Relaxed structures from a DFT study of Sr on Ce's site in CeO2 (Fm-3m)

They can include metastable forms and reference structures, such as a clean host or a free molecule. Learned potentials proposed many of the starting structures, and made any amorphous part.

A periodic cell (Ce19O40Sr, charge +2), relaxed in HSE06 with forces of up to 0.12 eV/Å left:
60
Lattice="-2.7188 5.4377 8.1565 8.1565 5.4377 2.7188 -8.1565 5.4377 -2.7188" pbc="T T T"
Sr -8.126 5.434 -2.696
O -6.666 6.882 -1.383
O -4.045 4.107 -1.34
O -4.009 6.821 -1.328
Ce -2.737 2.735 0.032
Ce -5.434 5.446 -0.011
Ce 0.028 5.437 0.03
Ce -2.709 8.111 0.016
O 1.353 4.076 1.319
O -4.04 6.79 1.338
O 4.067 4.047 1.383
O -4.114 4.104 1.41
O -1.375 4.079 1.355
O -6.768 6.748 1.359
O 1.453 6.733 1.357
O 4.107 6.763 1.391
O -4.018 9.533 1.366
O 1.495 9.393 1.471
O -1.28 6.75 1.551
O -1.349 9.472 1.787
Ce 0.013 2.688 2.683
Ce -2.743 5.352 2.678
Ce 2.781 5.379 2.712
Ce 0.308 8.034 2.714
Ce -5.348 8.122 2.692
Ce -2.842 11.097 2.734
O -1.603 9.177 3.176
O -1.295 4.131 4.041
O -3.969 6.841 4.038
O -9.363 9.412 4.025
O 1.444 3.964 4.067
O 1.418 6.671 4.067
O 4.03 6.849 4.115
O -6.684 9.463 4.09
O -4.105 12.345 4.135
O 6.709 6.894 4.186
O 1.281 9.465 4.178
O -4.071 9.642 4.151
O -1.362 12.143 4.169
O -1.122 7.073 4.935
Ce 0.187 5.207 5.467
Ce 2.69 8.187 5.515
Ce -2.974 8.276 5.5
Ce -5.44 10.932 5.497
Ce 0.087 10.96 5.542
Ce -2.672 13.616 5.523
O -1.318 6.816 6.346
O -4.151 6.922 6.747
O -1.372 9.542 6.652
O 1.35 6.78 6.846
O 4.118 9.562 6.845
O 1.444 12.212 6.801
O 1.391 9.523 6.875
O -4.112 9.582 6.858
O -4.016 12.237 6.888
O -1.291 12.226 6.86
Ce 0.053 8.201 8.192
Ce 2.778 10.866 8.218
Ce 0.077 13.577 8.18
O 4.009 9.431 9.577

A periodic cell (Ce19O40Sr, charge -1, net moment 1 μB), relaxed in HSE06 with forces of up to 0.12 eV/Å left:
60
Lattice="-2.7188 5.4377 8.1565 8.1565 5.4377 2.7188 -8.1565 5.4377 -2.7188" pbc="T T T"
O -4.099 4.073 -1.351
O -6.696 6.874 -1.268
Ce -2.728 2.724 -0.004
Ce 0.003 5.435 0.008
Ce -5.387 5.54 0.034
Ce -2.695 8.188 -0.018
O -4.075 6.832 1.344
O -4.068 4.108 1.356
O -1.355 4.091 1.353
O 1.338 4.11 1.366
O 4.04 4.08 1.351
O -6.779 6.785 1.401
O -1.369 6.769 1.352
O 1.349 6.826 1.381
O 4.051 6.775 1.353
O -4.096 9.546 1.352
O 1.411 9.466 1.423
O -1.421 9.431 1.451
Ce -0.01 2.717 2.719
Ce -2.721 5.415 2.718
Ce 2.698 5.44 2.713
Ce -5.419 8.175 2.719
Ce -2.711 10.888 2.711
Ce -0.096 8.1 2.757
O -4.08 6.787 4.04
O -9.42 9.425 4.05
O 1.38 9.494 4.019
O -1.371 4.069 4.072
O 1.348 4.067 4.085
O -1.39 6.775 4.052
O 1.312 6.781 4.106
O 4.016 6.817 4.065
O -6.743 9.507 4.081
O -4.055 9.515 4.076
O -1.346 9.501 4.128
O -4.053 12.234 4.072
O -1.334 12.214 4.112
O 6.689 6.884 4.171
Ce 2.717 8.151 5.423
Ce -5.415 10.881 5.442
Ce -0.003 10.859 5.434
Ce -2.711 13.593 5.449
Ce 0.002 5.431 5.467
Ce -2.729 8.152 5.46
O -4.167 6.892 6.707
O -1.263 6.878 6.71
O 1.406 6.782 6.817
O -4.088 9.549 6.8
O -1.368 9.527 6.824
O 1.356 9.504 6.762
O 4.078 9.509 6.764
O -6.734 12.236 6.798
O -4.035 12.231 6.798
O -1.329 12.198 6.808
O 1.373 12.228 6.803
Sr -2.761 5.494 8.13
Ce 0.05 13.541 8.097
Ce -0.006 8.155 8.15
Ce 2.731 10.867 8.156
O 3.994 9.448 9.427

A periodic cell (Ce19O40Sr, charge -1, atomic moments summing to 0.9 μB), relaxed in r2SCAN with forces of up to 0.13 eV/Å left:
60
Lattice="-2.7188 5.4377 8.1565 8.1565 5.4377 2.7188 -8.1565 5.4377 -2.7188" pbc="T T T"
O -6.757 6.83 -1.108
Ce -2.703 2.683 -0.022
Ce -5.367 5.338 -0.003
Ce 0.003 5.444 0
Ce -2.711 8.158 -0.006
Sr -0.019 10.85 0.022
O -6.78 6.816 1.216
O -4.065 4.037 1.349
O -1.381 4.122 1.339
O -4.123 9.508 1.348
O 1.328 4.066 1.353
O 4.043 4.074 1.372
O -4.072 6.778 1.351
O -1.358 6.797 1.359
O 1.341 6.767 1.365
O -1.448 9.448 1.449
O 1.463 9.424 1.427
Ce -0.1 2.793 2.726
Ce 2.688 5.441 2.707
Ce -2.728 5.462 2.718
Ce -5.416 8.188 2.703
Ce -0.001 8.161 2.715
Ce -2.712 10.881 2.706
O -4.078 6.813 4.048
O -9.433 9.449 4.003
O -1.403 4.115 4.059
O 1.318 4.097 4.096
O -1.371 6.809 4.091
O 1.339 6.813 4.084
O 4.038 6.768 4.05
O -6.755 9.524 4.085
O -4.055 9.517 4.061
O -1.343 9.532 4.111
O 1.372 9.53 4.122
O -4.055 12.246 4.067
O -1.347 12.253 4.123
O 6.711 6.889 4.151
Ce 2.722 8.146 5.439
Ce -5.411 10.872 5.43
Ce -0.026 10.858 5.439
Ce -0.006 5.453 5.471
Ce -2.712 8.147 5.461
Ce -2.726 13.611 5.456
O -4.147 6.85 6.716
O 1.362 12.238 6.685
O 1.403 6.797 6.796
O -1.272 6.877 6.828
O -6.733 9.493 6.781
O -4.043 9.519 6.789
O -1.34 9.542 6.801
O 1.354 9.508 6.822
O 4.063 9.537 6.765
O -6.782 12.21 6.773
O -4.071 12.215 6.798
O -1.361 12.221 6.817
Ce 2.733 10.875 8.147
Ce -0.006 13.589 8.137
Ce 0.026 8.179 8.161
O 3.996 9.441 9.442
O 1.326 12.214 9.468

A periodic cell (Ce19O40Sr, charge +2), relaxed in DD-RSH-CAM with forces of up to 0.14 eV/Å left:
60
Lattice="-2.7188 5.4377 8.1565 8.1565 5.4377 2.7188 -8.1565 5.4377 -2.7188" pbc="T T T"
Sr -8.126 5.433 -2.695
O -6.662 6.872 -1.376
O -4.042 4.105 -1.343
O -4.004 6.823 -1.32
Ce -2.738 2.734 0.032
Ce 0.028 5.437 0.029
Ce -5.438 5.458 -0.014
Ce -2.708 8.103 0.011
O -1.377 4.079 1.348
O 1.346 4.075 1.334
O -4.046 6.785 1.341
O 4.059 4.039 1.375
O -4.11 4.103 1.41
O 1.453 6.731 1.353
O -6.767 6.765 1.359
O 4.105 6.76 1.392
O -4.023 9.528 1.365
O -1.283 6.753 1.537
O 1.498 9.389 1.469
O -1.357 9.47 1.74
Ce 0.016 2.692 2.676
Ce -2.758 5.334 2.662
Ce 2.779 5.383 2.712
Ce 0.32 8.045 2.701
Ce -5.339 8.121 2.688
Ce -2.842 11.101 2.729
O -1.592 9.188 3.138
O -1.29 4.136 4.032
O -3.967 6.824 4.045
O -9.362 9.408 4.019
O 1.445 3.981 4.08
O 1.414 6.69 4.065
O 4.026 6.844 4.104
O -6.68 9.468 4.099
O -4.106 12.327 4.122
O 6.708 6.899 4.195
O 1.278 9.48 4.173
O -4.065 9.621 4.152
O -1.368 12.142 4.18
O -1.122 7.075 4.971
Ce 0.185 5.202 5.471
Ce 2.681 8.188 5.519
Ce -2.986 8.263 5.514
Ce -5.438 10.926 5.496
Ce -2.673 13.616 5.53
Ce 0.099 10.978 5.556
O -1.307 6.82 6.385
O -1.369 9.539 6.667
O 1.355 6.786 6.849
O -4.152 6.925 6.751
O 4.117 9.543 6.844
O 1.439 12.213 6.799
O 1.398 9.528 6.873
O -4.111 9.584 6.862
O -4.011 12.239 6.873
O -1.292 12.227 6.867
Ce 0.053 8.208 8.201
Ce 2.782 10.854 8.221
Ce 0.077 13.576 8.179
O 4.004 9.439 9.569

A periodic cell (Ce19O40Sr, charge -1, atomic moments summing to 0.9 μB), relaxed in r2SCAN with forces of up to 0.15 eV/Å left:
60
Lattice="-2.7188 5.4377 8.1565 8.1565 5.4377 2.7188 -8.1565 5.4377 -2.7188" pbc="T T T"
O -6.707 6.868 -1.276
Ce -2.725 2.722 -0.001
Ce 0.004 5.441 0.009
Ce -5.407 5.488 0.013
Ce -2.704 8.171 -0.011
O -1.362 6.775 1.345
O -4.102 9.535 1.35
O -4.076 4.088 1.355
O -1.356 4.092 1.351
O 1.341 4.1 1.365
O 4.041 4.079 1.36
O -6.79 6.784 1.397
O -4.072 6.819 1.35
O 1.353 6.822 1.376
O 4.048 6.782 1.367
O -1.433 9.441 1.447
O 1.436 9.455 1.43
Ce -0.009 2.715 2.726
Ce -2.72 5.428 2.712
Ce 2.702 5.434 2.72
Ce -0.061 8.134 2.736
Ce -5.424 8.164 2.717
Ce -2.712 10.879 2.722
O -4.078 6.786 4.042
O -9.428 9.444 4.037
O 1.378 9.5 4.048
O -1.37 4.073 4.07
O 1.35 4.069 4.087
O -1.386 6.778 4.053
O 1.332 6.793 4.093
O 4.029 6.804 4.071
O -6.753 9.518 4.084
O -4.061 9.512 4.078
O -1.343 9.515 4.12
O -4.059 12.24 4.074
O -1.339 12.22 4.117
O 6.698 6.881 4.172
Ce -2.723 8.153 5.444
Ce 2.724 8.153 5.433
Ce -5.41 10.878 5.437
Ce -0.005 10.869 5.448
Ce -2.716 13.597 5.448
Ce 0.002 5.437 5.454
O -4.175 6.895 6.701
O -1.264 6.877 6.708
O 1.402 6.785 6.805
O -6.796 9.513 6.793
O -4.07 9.545 6.804
O -1.365 9.53 6.822
O 1.355 9.507 6.777
O 4.08 9.515 6.767
O -6.749 12.228 6.786
O -4.045 12.225 6.795
O -1.341 12.211 6.815
O 1.374 12.232 6.798
Sr -2.762 5.471 8.133
Ce 0.03 13.572 8.128
Ce 0.001 8.15 8.155
Ce 2.723 10.869 8.153
O 3.989 9.441 9.425

A periodic cell (Ce19O40Sr, charge -1, net moment 1 μB), relaxed in DD-RSH-CAM:
60
Lattice="-2.7188 5.4377 8.1565 8.1565 5.4377 2.7188 -8.1565 5.4377 -2.7188" pbc="T T T"
O -6.699 6.886 -1.298
Ce -2.708 2.72 -0.009
Ce -5.446 5.423 -0.009
Ce -2.694 8.159 0.015
Sr -0.036 10.817 0.044
O -4.082 4.08 1.336
O -1.358 4.082 1.314
O -4.078 6.798 1.338
O 1.356 4.107 1.371
O 4.051 4.098 1.391
O -6.805 6.767 1.376
O -1.353 6.764 1.368
O 1.351 6.785 1.354
O 4.068 6.802 1.371
O -4.117 9.528 1.361
O -1.452 9.418 1.454
O 1.452 9.426 1.471
Ce -0.017 2.684 2.689
Ce -2.712 5.431 2.697
Ce 2.719 5.466 2.722
Ce -5.438 8.133 2.696
Ce -0.005 8.15 2.733
Ce -2.718 10.886 2.706
O -1.354 4.077 4.013
O -4.077 6.806 4.022
O -9.419 9.436 3.972
O 1.344 4.045 4.076
O -1.354 6.802 4.106
O 1.361 6.767 4.065
O 4.046 6.805 4.079
O -6.75 9.526 4.058
O -4.073 9.519 4.065
O -1.367 9.541 4.105
O 1.346 9.496 4.141
O -4.109 12.244 4.083
O -1.363 12.232 4.116
O 6.704 6.869 4.165
Ce 0.046 5.326 5.379
Ce -2.795 8.218 5.38
Ce 2.704 8.16 5.444
Ce -5.445 10.897 5.44
Ce -2.724 13.598 5.446
Ce -0.008 10.87 5.461
O -1.3 6.846 6.744
O -4.119 6.897 6.695
O 1.304 6.819 6.778
O -6.767 9.536 6.77
O -1.34 9.479 6.809
O 1.39 9.535 6.845
O 4.1 9.53 6.753
O -4.071 9.559 6.764
O -6.745 12.248 6.785
O -4.049 12.226 6.808
O -1.353 12.201 6.819
O 1.364 12.247 6.806
Ce -2.709 10.876 8.153
Ce 2.749 10.885 8.155
Ce -0.002 13.597 8.166
Ce 0.048 8.22 8.262
O 3.985 9.431 9.419
